With DFT-HSE06, we obtain for Ba4NBr4F in I222 a computed minimum direct band gap of 2.71 eV.

Calculations on bismuth oxysulfide in I4/mmm with HSE06+D3 yield a computed minimum direct band gap of 2.38 eV, a computed band gap with SOC of 1.23 eV, a mass per unit volume of 9.54 g/cm^3 and a ΔE vs. competing phases of -38 meV/atom.

Calculations on bismuth tellurochloride in P63mc with HSE06+D3 yield a computed minimum direct band gap of 1.72 eV, a computed band gap with SOC of 0.67 eV, a mass per unit volume of 6.60 g/cm^3 and a ΔE vs. competing phases of -2 meV/atom. Measurements on it find a band gap of 0.7 eV (polar hexagonal layered, optical spectroscopy) and a band gap of 0.77 eV (an absorption edge that doping may raise slightly, at 5 K, by infrared transmission, on thin flakes).

With DFT-HSE06, we obtain for AlGeSe in P63mc a computed minimum direct band gap of 1.43 eV.

Calculations on CaAlGeH in P3m1 with DFT-HSE06 yield a computed minimum direct band gap of 1.78 eV.

With DFT-HSE06, we obtain for Hf5Sn2Te2S10 in C2/m a computed minimum direct band gap of 1.25 eV.

Calculations on BaAgSeF in P4/nmm with DFT-HSE06 yield a computed minimum direct band gap of 2.33 eV.

Calculations on Tl2HgGeTe4 in I-42m with DFT-HSE06 yield a computed minimum direct band gap of 0.91 eV.

With DFT-HSE06, we obtain for potassium lead chloride in Cmmm a computed minimum direct band gap of 3.49 eV and a computed band gap with SOC of 2.72 eV. In experiments on KPb2Cl5 (monoclinic, P21/c), the band gap is 4.79 eV.

With r²SCAN+U, we obtain for VSiO4 in I41md a computed minimum direct band gap of 1.74 eV.

Calculations on Na4Si2As2O3 in P321 with DFT-PBE yield a computed minimum direct band gap of 1.59 eV.

With DFT-PBE, we obtain for NaTlO2 in R-3m a computed minimum direct band gap of 0.70 eV.

Calculations on Lu2GeO5 in C2/c with DFT-HSE06 yield a computed minimum direct band gap of 5.49 eV, a mass per unit volume of 7.53 g/cm^3 and a ΔE vs. competing phases of 7 meV/atom.

With r²SCAN+rVV10, we obtain for BeSbF5 in P4/n a computed minimum direct band gap of 6.00 eV.

With DFT-r2SCAN, we obtain for zinc cyanamide in I-42d a computed minimum direct band gap of 4.25 eV.

Calculations on Na5VO4(SO4) in P21 with DFT-r2SCAN yield a computed minimum direct band gap of 4.61 eV.

With r²SCAN+U, we obtain for MnCrO2(OH)2 in Pc a computed minimum direct band gap of 0.86 eV.

With DFT-HSE06, we obtain for Ra2ZnP2 in Ibam a computed minimum direct band gap of 1.45 eV.

Calculations on KNdTe4 in P4/nbm with DFT-HSE06 (remark: 4f levels left out) yield a computed minimum direct band gap of 1.58 eV.

Calculations on Cs4SnF6 in Imm2 with DFT-HSE06 yield a computed minimum direct band gap of 4.99 eV.

Calculations on CsRbHfF6 in Cc with DFT-HSE06 yield a computed minimum direct band gap of 8.75 eV.

Calculations on CsKCa2F6 in Cmmm with r²SCAN0 yield a computed minimum direct band gap of 10.12 eV, a mass per unit volume of 3.44 g/cm^3 and a ΔE vs. competing phases of 18 meV/atom.

Calculations on SrCaMn2Ge2 in P4mm with DFT-r2SCAN yield a computed minimum direct band gap of 0.20 eV.

Calculations on sodium dihydrogen phosphate in Cc with DFT-HSE06 yield a computed minimum direct band gap of 7.62 eV.